Simulation summary

crystal & space group & system & method & remark & mean atomic volume [Å³/atom] & observed \\
\hline
Al2GaP3 & Cc & +3% biaxial strain in the (001) plane & r²SCAN+D3(BJ) & - & 21 & - \\
LiBi6Se8 & R-3 & - & GFN1-xTB (tight binding) & - & 25 & - \\
TiO$_{2}$ & Fd-3m & +2.4% biaxial strain in the (001) plane & DFT (PBEsol) & - & 24 & unstrained TiO2 (P42/mnm): volume = 10.38 Å³/atom (diffraction) \\
Fe2Co3Au3 & Pmmm & at 8 GPa & EAM (force field) & - & 13 & - \\
ZrCs$_{2}$F$_{4}$Br$_{2}$ & P4/mmm & +2% uniaxial strain along [001] & PET-MAD-S 1.6 (machine-learned potential) & - & 26 & - \\
Ga$_{3}$LuO$_{6}$ & Cm & +2.4% biaxial strain in the (010) plane & SevenNet-0 (machine-learned potential) & - & 12 & - \\
Sn$_{3}$MgO$_{4}$ & P4mm & - & rev-vdW-DF2 & - & 18 & - \\
AgSbTi$_{2}$O$_{6}$ & R3 & -1.5% biaxial strain in the (0001) plane & LDA+U & doubtful: it relaxed to a cell whose proportions differ from the given one's by over 8% & 12 & - \\